DFT-PBE run on NbTaN2 (Imm2), (100) facet, film 8.9 angstroms in thickness finished: average nearest-neighbor distance = 2.158 angstrom, separation of the film's two opposite outermost atomic planes = 7.247 angstrom, minimum distance between any two atoms = 2.050 angstrom
vdW-DF-cx run on ZrHfS4 (P2/m), 2D sheet, 3-layer finished: hole effective mass (harmonic mean over directions) = 0.253 mₑ
DFT-PBEsol run on SiGe (Cc), Ga_Si (next to 1 Ge and 3 Si), 1 of 16 replaced (remark: doubtful) finished: mean dopant-site bond length (CN = 4) = 2.410 angstrom
PBE+D3 run on phenacite-type Ge3N4, (0001) facet, film 7.8 angstroms in thickness (remark: doubtful: it includes the strain energy of another functional's geometry) finished: surface formation energy = 2.10 J m⁻²
DFT-PBE run on Ga2InAs3 (P3m1) finished: cell length a = 4.175 angstrom, c = 10.25 angstrom
DFT-PBE run on AlInO3 (R3c), neutral F_i, 40 atoms per supercell finished: calculated width of the largest electronic gap close to E_F = 2.167 eV, calculated electronic gap between occupied and empty levels = 0.000 eV
Buckingham (force field) run on anatase (TiO2), (100) facet, film 3.8 angstroms in thickness finished: surface formation energy = 1.58 J m⁻² [experiment: TiO2 (anatase, I41/amd): mean surface energy = 0.7 J/m²]
DFT-PBEsol run on Zn3CdS4 (P-43m), Bi_Cd, 1 of 4 replaced finished: cell length a = 5.525 angstrom, mean dopant-site bond length (CN = 4) = 2.713 angstrom, change in average atomic volume = 2.695 %
AM05 run on PdFe (R-3m) finished: magnetic moment = 1.63 Bohr magnetons per atom [experiment: PdFe (alloy, Fm-3m): saturation moment per atom = 1.685 μB (magnetic induction)]
DFT-PBE run on Ge3Si (P3m1), Ga substituting for Ge (site 2 of 6), 1 in 24 finished: cell length a = 4.010 angstrom, c = 13.20 angstrom, mean dopant-site bond length (CN = 4) = 2.440 angstrom, change in average atomic volume = 0.162 %
TPSS run on Mo3Fe2CoB3 (Amm2) (remark: doubtful: it includes the strain energy of another functional's geometry) finished: mixing energy relative to MoFeB and MoCoB in the P-62m structure = -2.647 meV/atom
rVV10 run on CdPbPF (P4/nmm), neutral Pb_P, supercell size: 32 atoms, reference: pure elements finished: ΔE_f = 1.03 eV